First-principles data

At the vdW-DF-cx level, rhombohedral S (R-3) shows a P-wave velocity of 3.36 km s⁻¹, a S-wave velocity V<sub>S</sub> of 2.09 km s⁻¹ and a θ<sub>D</sub> of 236 K. Measurements on S (α, orthorhombic, Fddd) find a Debye temperature of 527 K (298 K).

According to SCAN, zincblende GaP has a P-wave velocity of 6.30 km s⁻¹, a S-wave velocity V<sub>S</sub> of 3.67 km s⁻¹ and a θ<sub>D</sub> of 443 K. Measurements on GaP (F-43m) find a longitudinal speed of sound of 6.3 km/s, a transverse speed of sound of 3.75 km/s and a Debye temperature of 460 K (cubic).

According to rev-vdW-DF2, rocksalt NbC (Fm-3m) has a P-wave velocity of 8.70 km s⁻¹, a S-wave velocity V<sub>S</sub> of 5.19 km s⁻¹ and a θ<sub>D</sub> of 760 K. In experiments on it, the Debye temperature is 740 K (NaCl type, from elastic constants).

At the vdW-DF3-opt2 level, Cr (Im-3m) shows a P-wave velocity of 7.22 km s⁻¹, a S-wave velocity V<sub>S</sub> of 4.15 km s⁻¹ and a θ<sub>D</sub> of 603 K. In the lab, it shows a longitudinal speed of sound of 6.608 km/s (polycrystal, 293 K), a transverse speed of sound of 4005 m/s (293 K) and a Debye temperature of 630 K (low-temperature value).

According to optB88-vdW, pyrochlore Nd<sub>2</sub>Zr<sub>2</sub>O<sub>7</sub> has a P-wave velocity of 6.77 km s⁻¹, a S-wave velocity V<sub>S</sub> of 3.78 km s⁻¹ and a θ<sub>D</sub> of 519 K. As measured, Nd2Zr2O7 (Fd-3m) has a Debye temperature of 514 K (pyrochlore, powder, calorimetric, heat capacity).

According to RPBE, L10 FePt (P4/mmm) has a P-wave velocity of 4.54 km s⁻¹, a S-wave velocity V<sub>S</sub> of 2.42 km s⁻¹ and a θ<sub>D</sub> of 328 K. As measured, FePt (L1_0, P4/mmm) has a Debye temperature of 340 K (correlated Debye model).

According to LAK, vulcanite CuTe (Pmmn) has a P-wave velocity of 2.39 km s⁻¹, a S-wave velocity V<sub>S</sub> of 1.25 km s⁻¹ and a θ<sub>D</sub> of 133 K.

According to revPBE+D3, Mo2BC (Cmcm) has a P-wave velocity of 8.38 km s⁻¹, a S-wave velocity V<sub>S</sub> of 4.86 km s⁻¹ and a θ<sub>D</sub> of 742 K. As measured, it has a Debye temperature of 529 K (orthorhombic, polycrystal, calorimetric, computed per mole of Mo atoms, not per all atoms).

At the revPBE level, beta-FeSi<sub>2</sub> shows a P-wave velocity of 8.36 km s⁻¹, a S-wave velocity V<sub>S</sub> of 5.06 km s⁻¹ and a θ<sub>D</sub> of 714 K. As measured, FeSi2 (Cmce) has a Debye temperature of 618 K (beta, from Mössbauer f-factor, 300-850 K, Mössbauer spectroscopy).

According to r²SCAN+rVV10, chalcopyrite ZnGeAs<sub>2</sub> has a P-wave velocity of 4.95 km s⁻¹, a S-wave velocity V<sub>S</sub> of 2.87 km s⁻¹ and a θ<sub>D</sub> of 334 K. In experiments on it, the transverse speed of sound is 2.73 km/s and the Debye temperature is 263 K (from elastic constants).

At the PBEsol level, PbTaSe2 (P-6m2) shows a P-wave velocity of 3.21 km s⁻¹, a S-wave velocity V<sub>S</sub> of 1.54 km s⁻¹ and a θ<sub>D</sub> of 157 K. When it is measured, the Debye temperature is 145 K (single crystal, calorimetric, low-temperature heat capacity).

According to rVV10, GdAgGe (P-62m) has a P-wave velocity of 3.99 km s⁻¹, a S-wave velocity V<sub>S</sub> of 2.26 km s⁻¹ and a θ<sub>D</sub> of 267 K.

At the revPBE+D3 level, rocksalt CdO shows a P-wave velocity of 4.93 km s⁻¹, a S-wave velocity V<sub>S</sub> of 2.44 km s⁻¹ and a θ<sub>D</sub> of 345 K. As measured, it has a Debye temperature of 450 K.

According to r²SCAN+rVV10, rock-salt NaF (Fm-3m) has a P-wave velocity of 6.03 km s⁻¹, a S-wave velocity V<sub>S</sub> of 3.55 km s⁻¹ and a θ<sub>D</sub> of 508 K. In experiments on it, the longitudinal speed of sound is 5.66 km/s (cubic, single crystal, 298 K), the transverse speed of sound is 3.34 km/s (rock salt, polycrystal) and the Debye temperature is 492 K (NaCl structure, 298 K, from elastic constants).

At the LAK level, EuZn<sub>2</sub>P<sub>2</sub> (P-3m1) shows a P-wave velocity of 4.90 km s⁻¹, a S-wave velocity V<sub>S</sub> of 2.92 km s⁻¹ and a θ<sub>D</sub> of 350 K.

According to OFR2, Mg<sub>3</sub>Cd (P6<sub>3</sub>/mmc) has a P-wave velocity of 4.70 km s⁻¹, a S-wave velocity V<sub>S</sub> of 2.65 km s⁻¹ and a θ<sub>D</sub> of 319 K. In experiments on Mg3Cd (P63/mmc), the Debye temperature is 290 K (calorimetric, low-temperature limit).

At the PBE+D3 level, karelianite (V<sub>2</sub>O<sub>3</sub>) shows a P-wave velocity of 8.20 km s⁻¹, a S-wave velocity V<sub>S</sub> of 4.37 km s⁻¹ and a θ<sub>D</sub> of 677 K. As measured, V2O3 (R-3c) has a longitudinal speed of sound of 7.517 km/s (α-Al2O3 type (trigonal), single crystal, 273 K, Hill average, ultrasonic pulse), a transverse speed of sound of 4.058 km/s (α-Al2O3 type (trigonal), single crystal, 273 K, Hill average, ultrasonic pulse) and a Debye temperature of 580 K.

According to BEEF-vdW, zincblende BP (F-43m) has a P-wave velocity of 11.4 km s⁻¹, a S-wave velocity V<sub>S</sub> of 7.47 km s⁻¹ and a θ<sub>D</sub> of 1068 K. In the lab, it shows a Debye temperature of 985 K.

According to RPBE, EuRu4Sb12 (Im-3) has a P-wave velocity of 4.26 km s⁻¹, a S-wave velocity V<sub>S</sub> of 2.33 km s⁻¹ and a θ<sub>D</sub> of 263 K. In experiments on EuRu4Sb12 (Im-3), the Debye temperature is 262 K (filled skutterudite, single crystal, calorimetric, fitted together with an Einstein mode).

According to RPBE, CrP4 (C2/c) has a P-wave velocity of 7.32 km s⁻¹, a S-wave velocity V<sub>S</sub> of 4.70 km s⁻¹ and a θ<sub>D</sub> of 598 K.

At the rVV10 level, tetradymite-type Sb<sub>2</sub>Te<sub>2</sub>Se (R-3m) shows a P-wave velocity of 3.16 km s⁻¹, a S-wave velocity V<sub>S</sub> of 1.81 km s⁻¹ and a θ<sub>D</sub> of 182 K.

At the revPBE level, LuNi<sub>2</sub>B<sub>2</sub>C (I4/mmm) shows a P-wave velocity of 5.77 km s⁻¹, a S-wave velocity V<sub>S</sub> of 2.95 km s⁻¹ and a θ<sub>D</sub> of 440 K. Measurements on it find a Debye temperature of 360 K (calorimetric, specific heat).

At the rVV10 level, Co<sub>3</sub>Sn<sub>2</sub>S<sub>2</sub> (R-3m) shows a P-wave velocity of 4.87 km s⁻¹, a S-wave velocity V<sub>S</sub> of 2.72 km s⁻¹ and a θ<sub>D</sub> of 355 K.

According to r²SCAN+D4, hexagonal close-packed Zn has a P-wave velocity of 4.39 km s⁻¹, a S-wave velocity V<sub>S</sub> of 2.47 km s⁻¹ and a θ<sub>D</sub> of 331 K. When it is measured, the longitudinal speed of sound is 4.4 km/s (polycrystal, textured drawn bar, along bar axis (grain a axes aligned), ultrasonic), the transverse speed of sound is 2.44 km/s (298 K) and the Debye temperature is 310 K (calorimetric, low-temperature limit).

At the r2SCAN level, CsH2PO4 (P21/m) shows a P-wave velocity of 3.45 km s⁻¹, a S-wave velocity V<sub>S</sub> of 1.83 km s⁻¹ and a θ<sub>D</sub> of 239 K.

According to r2SCAN, Y<sub>2</sub>Fe<sub>14</sub>B (P4<sub>2</sub>/mnm) has a P-wave velocity of 6.02 km s⁻¹, a S-wave velocity V<sub>S</sub> of 3.36 km s⁻¹ and a θ<sub>D</sub> of 468 K. In experiments on Y2Fe14B (P42/mnm), the Debye temperature is 429 K (298 K).

According to OFR2, A15 V3Ir (Pm-3n) has a P-wave velocity of 6.38 km s⁻¹, a S-wave velocity V<sub>S</sub> of 3.52 km s⁻¹ and a θ<sub>D</sub> of 491 K. As measured, V3Ir (Pm-3n) has a Debye temperature of 460 K (A15).

At the BLYP level, HgCr2Se4 (Fd-3m) shows a P-wave velocity of 3.79 km s⁻¹, a S-wave velocity V<sub>S</sub> of 1.99 km s⁻¹ and a θ<sub>D</sub> of 226 K. Experiment gives HgCr2Se4 (Fd-3m) a Debye temperature of 540 K (spinel, high temperature range).

According to revTPSS, chalcopyrite CuGaSe<sub>2</sub> has a P-wave velocity of 4.34 km s⁻¹, a S-wave velocity V<sub>S</sub> of 2.25 km s⁻¹ and a θ<sub>D</sub> of 265 K. Experiment gives it a Debye temperature of 275 K (chalcopyrite).

At the BEEF-vdW level, NaI (Fm-3m) shows a P-wave velocity of 2.84 km s⁻¹, a S-wave velocity V<sub>S</sub> of 1.64 km s⁻¹ and a θ<sub>D</sub> of 165 K. In experiments on it, the longitudinal speed of sound is 2.72 km/s (298 K), the transverse speed of sound is 1.518 km/s (NaCl structure, polycrystal, derived from elastic constants and density, VRH average) and the Debye temperature is 164 K (rocksalt, calorimetric, low-temperature limit).

At the optB86b-vdW level, PdGa (P213) shows a P-wave velocity of 4.64 km s⁻¹, a S-wave velocity V<sub>S</sub> of 2.34 km s⁻¹ and a θ<sub>D</sub> of 317 K.

At the PBE level, orthorhombic ZnSb (Pbca) shows a P-wave velocity of 3.72 km s⁻¹, a S-wave velocity V<sub>S</sub> of 2.14 km s⁻¹ and a θ<sub>D</sub> of 241 K. In experiments on it, the longitudinal speed of sound is 4.088 km/s (polycrystal, 295 K, ultrasonic pulse-echo), the transverse speed of sound is 2.206 km/s (polycrystal, 295 K, ultrasonic pulse-echo) and the Debye temperature is 248 K (orthorhombic ZnSb, single crystal, calorimetric, heat capacity).